| formula | symmetry | case | experiment | theory | calculated band gap [eV] |
|---|---|---|---|---|---|
| ZnHgS2 | P-4m2 | +0.75% uniaxial strain along [100] | - | HSE06 | 1.6 |
| ordered CuIn0.25Ga0.75O2 | P-3m1, #164 | shear strain of +2.25% between the [11-20] and [0001] directions | - | PBEsol | 0.6 |
| Cd3Se3O10 | P21, #4 | (010)-plane biaxial strain: -4.5%, cell clamped out of plane | unstrained Cd3Se3O10 (P21): band gap 4.39 eV (298 K, UV-vis diffuse reflectance) | PBE0@PBE | 5.8 |
| PdCo | Pmm2, #25 | ferromagnetic | Pd0.5Co0.5 (alloy): band gap 0 eV (metallic, no gap) | SCAN | 0.0 |
| PTaF8 | Cmmm | at 1.5 GPa | - | HSE06@PBE | 3.8 |
| ordered In0.5Ga0.5Se0.75Te0.25 | P3m1, #156 | - | - | HSE06@PBE | 0.8 |
| ordered SrZr0.5Ti0.5O3 | Fm-3m, #225 | - | - | mBJ | 3.5 |
| GaIn5N6 | Pmm2, #25 | under biaxial strain of +3% in the (001) plane | - | r²SCAN+D3(BJ)+SOC | 0.0 |
| InAgAu3 | P3m1, #156 | under biaxial strain of -2% in the (0001) plane | - | PBE | 0.0 |
| NbHf3O8 | Pm-3m, #221 | P = 4.5 GPa | - | TPSS | 0.0 |
| AgCuPdSn | F-43m | on the lattice of AgCuNiSn | - | LAK | 0.0 |
| Sr3PbF8 | Pm-3m | - | - | PBE0@PBE | 7.5 |
| Ni2EuAs2 | I4/mmm, #139 | - | - | SCAN | 0.0 |
| MgSnO2 | Pm | at 5 GPa | - | HSE06@PBE | 1.8 |
| Ni3PtSi4 | R3, #146 | P = 12 GPa | - | LDA | 0.0 |
| TiSi2O6 | C222, #21 | ordered P2 structure with 67% unlike-atom pairs | - | PBE | 4.4 |